First-principles data

HSE06+D3 predicts that diindium pentatelluride (C2/c) has a mean atomic volume of 32.1 Å³/atom. In experiments on it, the volume is 35.19 Å³/atom (diffraction).